First-principles data

monoclinic TiSi₂O₆ [C2] ((001) in-plane biaxial strain of -3%) was studied in GGA-PBE, where its longest distance from O to its first shell of neighbours equals 1.811 Å and its strain normal to the (001) plane equals 0.515 %.
Within GGA-PBEsol, tetragonal CsRbMgSe₂ [P-4m2] is found to have an elastic constant C13 of 16.27 GPa, an elastic constant C33 of 41.39 GPa, an elastic constant C44 of 9.91 GPa, a Poisson's ratio (Hill average) of 0.326, a longitudinal speed of sound in a polycrystal of 3.114 km/s and a transverse speed of sound in a polycrystal of 1.582 km/s.
Within SevenNet-0 (machine-learned potential), BaSrSnTiO6 [Pmmm] is found to have a volume of 13.5 Å³/atom.
Within GGA-PBE, PtFe5 [P-3m1] (on the lattice of PtCu5) is found to have a magnetic moment of 0.69 μB/atom.
Within r²SCAN, cubic Cs₂PbSnBr₆ [Fm-3m] (+1.6% [001] uniaxial strain, lateral dimensions fixed) is found to have a hole mass (harmonic mean over directions) of 0.127 m_e, an energy relative to the unstrained cell of 1.371 meV/atom and a uniaxial stress, positive in tension of 0.726 GPa.
Sc3InN4 [Pm-3m] (at 20 GPa) was studied in HSE, where its theoretical smallest direct gap equals 1.663 eV.
Within GGA-PBE, trigonal Pb₂SeTe [P3m1] is found to have a density of 6.276 g/cm³, a mean distance to the nearest neighbour of 3.027 Å, a lattice constant a of 5.374 Å, a lattice constant c of 6.569 Å and a mean distance from the Pb site to its 4 nearest neighbours of 3.097 Å.
monoclinic La₂GeSiO₇ [Cm] was studied in GGA-PBE, where its formation energy equals -2.84 eV/atom.
Within AM05, KLiBi2O6 [R32] (remark: doubtful: the gap is so narrow that the bands may be inverted) is found to have an electron effective mass of 1.07 m_e.
Within PBE+U, triclinic NaMnGe₃O₈ [P-1] is found to have a volume of 14.5 Å³/atom.
Within GGA-PBE, orthorhombic Zr₂CrSi₆ [C222] is found to have a lattice constant a of 4.799 Å, a lattice constant b of 8.535 Å, a lattice constant c of 6.662 Å, a density of 4.905 g/cm³, a mean distance to the nearest neighbour of 2.554 Å and a shortest distance from Zr to its first shell of neighbours of 2.656 Å.
Within GGA-PBEsol, a free-standing 2D crystal of CaCuCl₄ is found to have a magnetic moment of 0.17 μB/atom.
Within DFT-LDA, Sc3AlN4 [Cmmm] is found to have a volume of 10.3 Å³/atom.
Within GGA-PBE, trigonal HfSeTe [P3m1] (uniaxial strain ε = +3% along [1-100]) is found to have a density of states within about 0.2 eV of the Fermi level of 0.163 states/eV per atom and a mean Fermi velocity of 3.701 10⁵ m/s.
Within GFN1-xTB (tight binding), cubic Ti₃GaN₄ [Pm-3m] is found to have a lowest optical phonon at the zone centre (negative if imaginary) of 163.2 cm⁻¹.
hexagonal K₂CO₃ [P6₃/mmc] (uniaxial strain ε = +1.5% along [0001]) was studied in SevenNet-0+D3(BJ) (machine-learned potential), where its energy relative to the unstrained cell equals 0.207 meV/atom and its uniaxial stress, positive in tension equals 0.267 GPa.
cubic SnSi₇ [P-43m] was studied in optB88-vdW, where its volume equals 22.1 Å³/atom.
L12 MnPd₃ [Pm-3m] was studied in SevenNet-0 (machine-learned potential), where its bulk modulus equals 92 GPa.
Within optB88-vdW, monoclinic MgCdW₂O₈ [P2] (keeping the MgZnW₂O₈ lattice) (remark: doubtful) is found to have a hole mass (harmonic mean over directions) of 1.589 m_e.
Within r2SCAN+D3(BJ), monoclinic AuCu₂Sn₃ [Cm] ((001) in-plane biaxial strain of +1.5%) is found to have a volume of 20.0 Å³/atom.
Within GGA-PBE, HfSnO4 [F-43m] is found to have a static dielectric constant of 4.0.
orthorhombic VWO₅ [Amm2] was studied in PW91, where its magnetic moment equals 0.11 μB/atom.
monoclinic HfO₂ was studied in GGA-PBE, where its formation energy equals -3.46 eV/atom. In the lab, it shows a formation enthalpy of -1144.7 kJ/mol (monoclinic, 298 K).
orthorhombic Ge₅C₃ [Pmm2] was studied in LAK, where its density of states within about 0.2 eV of the Fermi level equals 0.089 states/eV per atom.
rhombohedral Mg₄TeSe₃ [R3m] ((0001) in-plane biaxial strain of -2%) was studied in r²SCAN, where its theoretical band gap equals 2.01 eV.
trigonal AuPd₃In₄ [P3m1] was studied in GGA-PBEsol, where its volume equals 18.9 Å³/atom.
Within GGA-PBE, zinc-blende GaN [F-43m] is found to have a mean electronic relative permittivity of 5.870, a long-wavelength refractive index (mean over directions) of 2.423 and a birefringence (extraordinary less ordinary index) of 0.000. In experiments on GaN (F-43m), the electronic permittivity is 5.35 (zinc blende, single crystal, 300 K) and the refractive index is 2.3 (zincblende, at 1550 nm).
tetragonal Sr₂ZrNbO₆ [P4/mmm] (initial space group P4/mmm) was studied in GGA-PBE (remark: doubtful: it includes the strain energy of another functional's geometry), where its formation energy equals -3.05 eV/atom.
Within GGA-PBE, monoclinic Ag [C2/m] ((001) in-plane biaxial strain of +1.2%) is found to have a longest distance from Ag to its first shell of neighbours of 2.963 Å and a strain normal to the (001) plane of -1.738 %.
Li2AuBi [Fm-3m] was studied in DFT-LDA, where its volume equals 16.9 Å³/atom. In experiments on Li2AuBi (F-43m), the volume is 18.38 Å³/atom (diffraction).
Within GGA-PBE, GeSiN2O [Cm] (-2% uniaxial strain along [100]) is found to have an electron effective mass of 0.45 m_e.
A free-standing 2D crystal of Sn₄S₂SeTe was studied in GGA-PBE (remark: doubtful), where its electron affinity equals 3.28 eV.